{"compound": "La4SnSe3", "space_group": "I4/mmm", "system": "[110] axis strained uniaxially by -2.25%", "method": "r2SCAN", "volume [A^3/atom]": 30.1}
{"compound": "ZrIrCo4", "space_group": "F-43m", "system": "[001] axis strained uniaxially by +1.5%", "method": "PET-OMat-S (machine-learned potential)", "volume [A^3/atom]": 13.1}
{"compound": "α-MnMoO4-type chromium vanadate", "space_group": "C2/m", "system": "at p = 3 GPa", "experiment": "CrVO4 (C2/m) at ambient pressure: volume 11.66 Å³/atom (293 K, diffraction)", "method": "PBEsol", "volume [A^3/atom]": 11.3}
{"compound": "NbMo3Se5Te3", "space_group": "P3m1", "method": "BEEF-vdW", "volume [A^3/atom]": 24.1}
{"compound": "Y10CdAg", "space_group": "Pmmm", "method": "r2SCAN", "volume [A^3/atom]": 30.6}
{"compound": "LaScAl2O6", "space_group": "P4/mmm", "method": "PBEsol", "volume [A^3/atom]": 10.1}
{"compound": "Tl2SCl4Br2", "space_group": "I4/mmm", "method": "PBEsol", "volume [A^3/atom]": 26.0}
{"compound": "Pt3Se4", "space_group": "R-3m", "system": "at p = 1 GPa", "method": "r2SCAN", "volume [A^3/atom]": 20.2}
{"compound": "Sc5Sb4S", "space_group": "Immm", "method": "PBEsol", "volume [A^3/atom]": 23.0}
{"compound": "WCu3", "space_group": "P4/mmm", "method": "r2SCAN", "volume [A^3/atom]": 12.7}
{"compound": "BaZrAs2", "space_group": "P6_3/mmc", "method": "PBEsol", "volume [A^3/atom]": 25.8}
{"compound": "Al4InGaP4As2", "space_group": "Cm", "system": "[001] axis strained uniaxially by +4.5%", "method": "GFN1-xTB (tight binding)", "volume [A^3/atom]": 22.8}
{"compound": "In3Al2BP6", "space_group": "P3m1", "method": "r2SCAN", "volume [A^3/atom]": 21.6}
{"compound": "RbCdInI4Br2", "space_group": "C2", "system": "+1.5% isotropic strain within the (001) plane", "method": "r2SCAN", "volume [A^3/atom]": 42.9}
{"compound": "AgHg2GaSe3S", "space_group": "Cm", "method": "PBEsol", "volume [A^3/atom]": 25.7}
{"compound": "RbF", "space_group": "R3m", "experiment": "RbF (Fm-3m): volume 22.43 Å³/atom (diffraction)", "method": "PBEsol", "volume [A^3/atom]": 22.0}
{"compound": "TiRuNi3Co3", "space_group": "Amm2", "method": "r2SCAN", "remark": "doubtful", "volume [A^3/atom]": 11.9}
{"compound": "MoCu2", "space_group": "I4/mmm", "method": "r2SCAN+D3(BJ)", "volume [A^3/atom]": 12.6}
{"compound": "Li3AsO4", "space_group": "P-43n", "method": "PBEsol", "volume [A^3/atom]": 10.3}
{"compound": "NiAs-type platinum monobismuthide", "experiment": "volume 22.13 Å³/atom (diffraction)", "method": "r2SCAN", "volume [A^3/atom]": 23.0}
{"compound": "MgRuIrSn", "space_group": "F-43m", "method": "MS-B86bl", "volume [A^3/atom]": 15.5}
{"compound": "AgCo4", "space_group": "I4/m", "system": "-1.5% isotropic strain within the (001) plane", "method": "EAM (force field)", "volume [A^3/atom]": 12.5}
{"compound": "Ba2Pt2Pd2As3", "space_group": "I-4m2", "method": "HSE12s", "volume [A^3/atom]": 21.9}
{"compound": "ordered In0.25Ga0.75P0.25Sb0.75", "space_group": "Pmm2", "method": "PET-MAD-S 1.6 (machine-learned potential)", "volume [A^3/atom]": 27.9}